{"compound": "Zr5Te6", "space_group": "P-3m1", "system": "Br substituting for Te (site 3 of 3), 1 in 18", "method": "r2SCAN meta-GGA", "DOS within ~0.4 eV of E_F [states/eV per atom]": 0.553}
{"compound": "AgCuHgS4Si", "space_group": "No. 7", "method": "DFT (PBEsol)", "hole effective mass m_h* harmonically averaged over directions [m_0]": 0.393, "mixing enthalpy with respect to Pmn21 Cu2HgSiS4 and Pmn21 Ag2HgSiS4 [meV/atom]": 1.883}
{"compound": "α-silver aluminum oxide", "system": "substitutional Ir impurity at the Al site, 1 out of 7", "method": "TPSS", "theoretical largest energy gap near the Fermi level [eV]": 0.749, "theoretical HOMO-LUMO gap [eV]": 0.749, "observed": "undoped AgAlO2 (3-layer polytype, R-3m): band gap = 3.2 eV (powder, diffuse reflectance)"}
{"compound": "Cu7In", "space_group": "No. 225", "system": "neutral Cu vacancy (next to 12 Cu), 32-atom supercell, In-rich conditions", "method": "r2SCAN+D3(BJ)-ATM", "E_f [eV]": 1.31}
{"compound": "Al3As5BGa(100)", "space_group": "No. 44", "system": "7.7 Å slab", "method": "HSE06 hybrid DFT", "theoretical band gap [eV]": 1.10}
{"compound": "Ti5Rh4Pd", "space_group": "P4/mmm", "method": "PET-MAD-S 1.6 (machine-learned potential)", "mean atomic volume [Å3/atom]": 15.0}
{"compound": "Fe8Hf3Mo", "space_group": "No. 8", "system": "neutral Hf vacancy (next to 12 Fe, 1 Hf and 3 Mo), supercell size: 36 atoms", "method": "r2SCAN meta-GGA", "remark": "doubtful", "DOS within ~0.4 eV of E_F [states/eV per atom]": 0.680, "spin polarization near the Fermi level [%]": 14.27, "total spin magnetic moment of the cell [Bohr magnetons]": 46.96, "max. atomic spin moment m_s [Bohr magnetons]": 2.548}
{"compound": "Cu2In2Sb", "space_group": "C2/m", "system": "Li substituting for Cu, 1 in 12", "method": "r2SCAN meta-GGA", "remark": "doubtful", "substitutional energy [eV]": -0.72}